Computed values

[MEAM (force field)] cubic titanium carbide: volume = 10.8 Å³/atom; vs experiment: volume 10.13 Å³/atom (diffraction)
[PET-OMAD-S (machine-learned potential)] Ni-Cu-Hg compound NiCu₂Hg (P4/mmm): volume = 13.1 Å³/atom
[EAM (force field)] AgPt (P4/mmm): volume = 15.3 Å³/atom
[DFT-LDA] full-Heusler LuPd₂Sn: volume = 17.6 Å³/atom; vs experiment: volume 18.34 Å³/atom (diffraction)